Calculated properties

| crystal | symmetry | system | functional | result | expt. |
|---|---|---|---|---|---|
| monoclinic K4Ge(P2S6)2 | C2/c, no. 15 | - | PBE+D3 | ΔHf -0.71 eV/atom | - |
| tolbachite (CuCl2) | C2/m | - | r²SCAN+D4 | unit cell dimension a 6.840 Å; cell length b 3.290 Å; c lattice constant 6.619 Å; β 119.39 degrees | a = 6.799, b = 3.294, c = 6.772 Å (monoclinic layered, 2.55 K, neutron powder diffraction, on the paper's own axes) |
| alpha-strontium phosphate | - | - | revPBE+D3 | atomic volume 12.9 Å3/atom | volume 12.69 Å³/atom (diffraction) |
| CsCl-type MgAg | - | - | HSE06+D3 | ΔHf -0.26 eV/atom | formation enthalpy -9.2 kcal/mol, or -0.199 eV/atom (298 K) |
| Zn3P2S8 | P-4n2 | - | DFT (r2SCAN) | unit cell dimension a 7.830 Å; c lattice constant 9.115 Å | a = 7.823, c = 9.053 Å (diffraction) |
| TlBiS2 | R-3m | on the r2SCAN+rVV10 structure | QSGW | calculated band-gap energy 1.07 eV | band gap 0.4 eV |
| powellite (calcium molybdate) | - | - | DFT (r2SCAN) | unit cell dimension a 5.227 Å; c lattice constant 11.380 Å | a = 5.228, c = 11.438 Å (tetragonal scheelite, powder XRD) |
| monoclinic K3Nb2AsSe11 | Cc, no. 9 | - | HSEsol | unit cell dimension a 14.853 Å; cell length b 13.003 Å; c lattice constant 9.849 Å; β 99.79 degrees | - |